Calculated properties

MS2 run on AuTeI in P21/c finished: unit cell dimension a = 7.612 Å, unit cell dimension b = 7.728 Å, unit-cell parameter c = 7.261 Å, unit-cell angle β = 104.54 ° [experimental value: a = 7.313, b = 7.624, c = 7.255 Å (crystal structure determination, on the paper's own axes)]
r²SCAN run on 2H-molybdenum diselenide finished: unit cell dimension a = 3.320 Å, unit-cell parameter c = 13.643 Å [experimental value: a = 3.288 Å (2H)]
PBE+D3 run on Ba2ZnSi2O7 in C2/c finished: unit cell dimension a = 8.460 Å, unit cell dimension b = 10.731 Å, unit-cell parameter c = 8.475 Å, unit-cell angle β = 111.26 °
BLYP run on BiMg2VO6 in Pnma finished: unit cell dimension a = 12.650 Å, unit cell dimension b = 5.554 Å, unit-cell parameter c = 8.045 Å